fcc iridium, +1.8% shear strain between [001] and [110] / PBEsol / density of states within about 0.2 eV of the Fermi level 0.895 states/eV per atom / mean Fermi velocity 7.983 10⁵ m/s / Drude plasma energy (mean over directions) 10.78 eV / resistivity times mean free path, ρλ (mean over directions) 3.655 10⁻¹⁶ Ω m² / energy relative to the unstrained cell 4.149 meV/atom / shear stress 5.277 GPa; vs experimental value: Ir (Fm-3m): product of resistivity and mean free path = 3.8 10⁻¹⁶ Ω m² (film, 295 K, by Fuchs' model, Fuchs-Sondheimer fit of resistivity against thickness)